Calculated properties

- Ag-Au-Sn compound Ag2AuSn (P3m1, trigonal), cell parameters taken from Ag2CuSn: WC avg. Fermi velocity vF 10.21 10⁵ m/s
- Ge2Sb4SeTe7 (Cm, monoclinic), -1.6% [010] uniaxial strain: r²SCAN+rVV10 volume per atom 30.4 Å^3/atom
- FeCoB (Cm), +0.8% uniaxial strain along [010]: PET-OMat-S (machine-learned potential) volume per atom 8.9 Å^3/atom
- In-Ga-Bi compound InGaBi2 (R3m, rhombohedral): PBE volume per atom 36.9 Å^3/atom
- Pt: LDA volume per atom 14.7 Å^3/atom; vs lab value: volume 15.09 Å³/atom (diffraction)
- yttrium scandium manganese oxide YScMn2O6 (P-3m1, trigonal): PBEsol (remark: doubtful) spin polarisation near the Fermi level -5.30 %
- MgTe (Fm-3m), -2% uniaxial strain along [111]: r²SCAN+D3(BJ)+SOC total energy per atom referenced to zero strain 2.783 meV/atom, uniaxial stress (+ tensile, − compressive) -1.724 GPa
- zirconium tin nitride Zr3Sn3N8 (P-6, hexagonal): HSE06 calculated minimum direct energy gap 2.236 eV